DFT results

FeBrCl, 2D form
functional: PBEsol
work function: 5.19 eV

TiWNi2Si4 [P2/m, #10]
functional: PBEsol
remark: doubtful: it includes the strain energy of another functional's geometry
formation energy: -0.41 eV/atom

Ba2ZrTaO6 [P4/mmm, #123], -2% [100] uniaxial strain
functional: MACE-MPA-0 (machine-learned potential)
volume: 14.6 Å³/atom

Ni3Cu3InSn [Pmm2, #25]
functional: PET-OMat-S (machine-learned potential)
formation energy: 0.26 eV/atom

Sn2HfTiO6 [I4mm], on the lattice of Pb2HfTiO6
functional: mBJ
calculated band gap: 2.03 eV

L21 Ru2FeSn
functional: rev-vdW-DF2
bulk modulus: 213 GPa

HfNbCN [P4/mmm], +1% biaxial strain in the (001) plane
functional: LDA
density of states within about 0.2 eV of the Fermi level: 0.351 states/eV per atom
mean Fermi velocity: 8.020 10⁵ m/s

rammelsbergite (nickel diarsenide), (001) biaxial strain, ε = +0.8%
functional: PBEsol
lattice constant a: 4.772 Å
lattice constant b: 5.806 Å
lattice constant c: 3.505 Å
density: 7.132 g/cm³
mean distance to the nearest neighbour: 2.346 Å
shortest distance from Ni to its first shell of neighbours: 2.346 Å
experiment: NiAs2 (Pnnm): a = 4.758, b = 5.795, c = 3.544 Å (diffraction, on the paper's own axes); unstrained NiAs2 (rammelsbergite, Pnnm): density = 7.091 g/cm³ (300 K)